DFT results

## zinc blende InP in F-43m
HSE06 results
volume: 26 Å³/atom
experimental value: volume = 25.41 Å³/atom (diffraction)

## Au2Sn3Pb in Pn-3m
PBEsol results
volume: 25 Å³/atom

## Y2BiO2 in I4/mmm
rMS-RPBEl results
volume: 21 Å³/atom

## InGeS3 in P-31m
LDA results
volume: 21 Å³/atom

## C5H10N2O2 in C2/c
r2SCAN+D3(BJ) results
volume: 7 Å³/atom

## MnFePd3Ni3 in C2/m
HSE06 results
remark: doubtful: the cell isn't fully relaxed
volume: 14 Å³/atom

## Cs2AlH5 in P4/mmm
r2SCAN results
volume: 20 Å³/atom

## AuPbSb in F-43m
HSE06 results
volume: 27 Å³/atom

## CaPb2Hf3O9 in Cmmm
PBEsol results
volume: 14 Å³/atom

## CH3N3O2Se in P-1
rVV10 results
volume: 12 Å³/atom

## C9H8BrNTe in P-1
rVV10 results
volume: 12 Å³/atom

## CaH2 in Fm-3m, +1% biaxial strain in the (001) plane
HSE06 results
volume: 14 Å³/atom
experimental value: unstrained CaH2 (Pnma): volume = 11.98 Å³/atom (diffraction)

## Al3NP2 in P3m1
rSCAN results
volume: 17 Å³/atom

## Ni7Zn3 in C2/m, no spin
PBEsol results
volume: 11 Å³/atom

## Nb4CoPt3Al4 in Pm
MACE-MPA-0 (machine-learned potential) results
volume: 16 Å³/atom

## Pd3Au2AgPb2 in Amm2
PET-OMat-S (machine-learned potential) results
volume: 19 Å³/atom

## double perovskite Ba2YSbO6
r2SCAN results
volume: 15 Å³/atom

## LaScAl2O6 in Imm2, -0.8% biaxial strain in the (001) plane
r2SCAN results
volume: 10 Å³/atom

## SrZrO3 in Cmcm, at 2.5 GPa
rigid-ion Morse (force field) results
volume: 14 Å³/atom
experimental value: SrZrO3 (Pnma) at ambient pressure: volume = 13.79 Å³/atom (diffraction)

## NaSbTe2 in Amm2, P1 order with 50% unlike pairs
HSE06 results
volume: 31 Å³/atom

## Pt3Ni3Ge4 in Cm, at 2.5 GPa
r2SCAN results
volume: 14 Å³/atom

## MgS in P4_2/mnm
PET-OMAD-S+D3(BJ) (machine-learned potential) results
volume: 23 Å³/atom
experimental value: MgS (Fm-3m): volume = 17.61 Å³/atom (diffraction)

## MoIr3 in P6_3/mmc
OFR2 results
volume: 14 Å³/atom
experimental value: volume = 14.29 Å³/atom (diffraction)

## Cd5Hg3Se6Te2 in R3m, -0.75% uniaxial strain along [1-100]
PBEsol results
volume: 30 Å³/atom

## CdIn2O4 in P-42m
r2SCAN results
volume: 18 Å³/atom
experimental value: CdIn2O4 (Fd-3m): volume = 13.75 Å³/atom (diffraction)

## C19H15NO6S4 in P-1, at 0.5 GPa
HSE06+D3(BJ) results
remark: doubtful: the cell isn't fully relaxed
volume: 11 Å³/atom
experimental value: C19H15NO6S4 (P-1) at ambient pressure: volume = 11.40 Å³/atom (300 K, diffraction)

## MnNiSn in F-43m
MS-PBEl results
volume: 17 Å³/atom

## coesite (SiO2) in C2/c
PBEsol results
volume: 12 Å³/atom
experimental value: volume = 11.45 Å³/atom (diffraction)

## HfCoGa2 in Cmcm, +1% biaxial strain in the (100) plane
PBEsol results
volume: 15 Å³/atom
experimental value: unstrained HfCoGa2 (I4mm): volume = 15.17 Å³/atom (diffraction)

## Co3IrGe4 in C2/m
HSE06 results
volume: 14 Å³/atom

## CeAg2In in P42/mmc
PBEsol results
volume: 22 Å³/atom
experimental value: CeAg2In (Fm-3m): volume = 22.45 Å³/atom (diffraction)

## NaMnSi2O6 in C2/c, spins alternating (001) planes
PBEsol results
volume: 11 Å³/atom
experimental value: NaMnSi2O6 (C2/c): volume = 10.60 Å³/atom (diffraction)